| compound | space group | case | measured | functional | remark | result |
|---|---|---|---|---|---|---|
| intermetallic CoIn$_3$ | P4$_2$/mnm | - | a = 6.834, c = 7.092 Å (diffraction) | DFT (r2SCAN) | - | lattice constant a 6.813 Å; lattice constant c 7.078 Å; density 8.156 g/cm³; mean distance to the nearest neighbour 2.596 Å; mean distance from Co to its 9 nearest neighbours 2.682 Å |
| CaZrIr4Si4 | P4/mmm | Al substituting for Si (site 2 of 2), 1 in 16 | - | DFT (r2SCAN) | - | lattice constant a 4.033 Å; lattice constant c 9.916 Å; mean distance from the doped site to its 5 nearest neighbours 2.467 Å; change in volume per atom 0.626 % |
| Sc2ZnAl3 | Pmm2 | Li substituting for Zn, 25% Li | - | DFT (r2SCAN) | - | lattice constant a 3.179 Å; lattice constant b 4.447 Å; lattice constant c 7.672 Å; mean distance from the doped site to its 3 nearest neighbours 2.532 Å; change in volume per atom 0.744 % |
| calcium aluminum silicide (Ca$_3$Al$_2$Si$_2$) | C2/m | - | - | DFT (r2SCAN) | - | lattice constant a 6.109 Å; lattice constant b 18.46 Å; lattice constant c 4.082 Å |
| francium yttrium indium iodide (Fr$_2$YInI$_6$) | Fm$\bar{3}$m | chlorine-on-iodine substitution, site fraction 1/24 | - | DFT (r2SCAN) | - | lattice constant a 12.64 Å; mean distance from the doped site to its 2 nearest neighbours 2.939 Å; change in volume per atom -0.963 % |
| Heusler LiIrGa$_2$ | - | silicon-on-gallium substitution, site fraction 1/16 | - | DFT-PBEsol | - | lattice constant a 6.009 Å; mean distance from the doped site to its 8 nearest neighbours 2.538 Å; change in volume per atom -0.409 % |
| manganese iron germanide (Mn$_5$FeGe$_3$) | P6$_3$/mcm | - | - | DFT-PBEsol | - | lattice constant a 7.131 Å; lattice constant c 4.956 Å |
| indium chromium manganese oxide (In$_2$CrMnO$_6$) | P1 | sulfur-on-oxygen substitution (site 4 of 6), site fraction 1/18 | - | DFT (r2SCAN) | - | lattice constant a 5.257 Å; lattice constant b 5.392 Å; lattice constant c 5.520 Å; mean distance from the doped site to its 4 nearest neighbours 2.362 Å; change in volume per atom 3.660 % |
| Mo$_4$GaTe$_4$S$_4$ | I$\bar{4}$m2 | selenium-on-sulfur substitution, site fraction 1/8 | - | DFT-PBEsol | - | lattice constant a 7.443 Å; lattice constant c 10.53 Å; mean distance from the doped site to its 3 nearest neighbours 2.482 Å; change in volume per atom 0.191 % |
| BaMgPH | P3m1 | - | - | hybrid DFT (HSE06) | - | lattice constant a 4.406 Å; lattice constant c 5.016 Å; density 3.813 g/cm³; mean distance to the nearest neighbour 2.255 Å; mean distance from P to its 3 nearest neighbours 2.569 Å |
| strontium copper chromium arsenide (SrCuCrAs$_2$) | I$\bar{4}$m2 | calcium-on-strontium substitution, site fraction 1/5 | - | DFT (r2SCAN) | - | lattice constant a 4.043 Å; lattice constant c 12.40 Å; mean distance from the doped site to its 8 nearest neighbours 3.299 Å; change in volume per atom -1.254 % |
| GeSi$_5$C$_5$Sn | P3 | arsenic-on-carbon substitution (site 2 of 3), site fraction 1/30 | - | DFT (r2SCAN) | - | lattice constant a 5.711 Å; lattice constant c 5.474 Å; mean distance from the doped site to its 4 nearest neighbours 2.267 Å; change in volume per atom 2.200 % |
| intermetallic PdAl$_2$ | Fm$\bar{3}$m | lead-on-aluminum substitution, site fraction 1/32 | - | DFT (r2SCAN) | - | lattice constant a 5.929 Å; mean distance from the doped site to its 4 nearest neighbours 2.704 Å; change in volume per atom 1.363 % |
| CuMoO4-III | P-1 | Cd substituting for Cu, 1 in 4 | - | DFT (r2SCAN) | not the ground state | lattice constant a 4.864 Å; lattice constant b 4.896 Å; lattice constant c 5.939 Å; mean distance from the doped site to its 4 nearest neighbours 2.187 Å; change in volume per atom 4.233 % |
| NiAs-type SnCu | P63/mmc | Pd substituting for Sn, 1 in 16 | - | DFT (r2SCAN) | - | lattice constant a 4.112 Å; lattice constant c 5.007 Å; mean distance from the doped site to its 6 nearest neighbours 2.668 Å; change in volume per atom -1.327 % |
| SnSSe | F$\bar{4}$3m | - | - | DFT (r2SCAN) | - | lattice constant a 10.70 Å |
| Fr2AsCl5 | I4mm | - | - | DFT (r2SCAN) | - | lattice constant a 7.859 Å; lattice constant c 9.566 Å |
| yttrium copper tin germanide (Y$_2$Cu$_4$SnGe$_3$) | C222 | - | - | DFT-PBEsol | - | lattice constant a 5.774 Å; lattice constant b 5.786 Å; lattice constant c 10.32 Å |
| lanthanum platinum germanide (La$_2$Pt$_2$Ge$_3$) | P2$_1$/m | calcium-on-lanthanum substitution (9-fold site), site fraction 1/8 | - | DFT (r2SCAN) | - | lattice constant a 4.413 Å; lattice constant b 7.122 Å; lattice constant c 9.613 Å; mean distance from the doped site to its 9 nearest neighbours 3.255 Å; change in volume per atom -0.333 % |
| La$_3$Sb$_2$S | P$\bar{3}$m1 | - | - | DFT (r2SCAN) | - | lattice constant a 4.490 Å; lattice constant c 10.93 Å |
| Zn$_8$S$_3$Te$_5$ | Pm | - | - | DFT (r2SCAN) | - | lattice constant a 9.846 Å; lattice constant b 4.134 Å; lattice constant c 9.856 Å |
| rubidium sodium mercury fluoride (Rb$_2$NaHgF$_6$) | I4/m | cesium-on-rubidium substitution, site fraction 1/6 | - | DFT-PBEsol | - | lattice constant a 6.200 Å; lattice constant c 8.934 Å; mean distance from the doped site to its 12 nearest neighbours 3.158 Å; change in volume per atom 1.060 % |
| Mn2TiSe4 | P1 | I substituting for Se (next to 3 Mn and 1 Ti), 1 in 20 | - | DFT (r2SCAN) | - | lattice constant a 3.718 Å; lattice constant b 6.626 Å; lattice constant c 7.186 Å; mean distance from the doped site to its 4 nearest neighbours 2.872 Å; change in volume per atom 2.177 % |
| pyrochlore Y$_2$V$_2$O$_7$ | - | nickel-on-vanadium substitution, site fraction 1/8 | - | DFT (r2SCAN) | - | lattice constant a 9.990 Å; mean distance from the doped site to its 6 nearest neighbours 2.004 Å; change in volume per atom -0.205 % |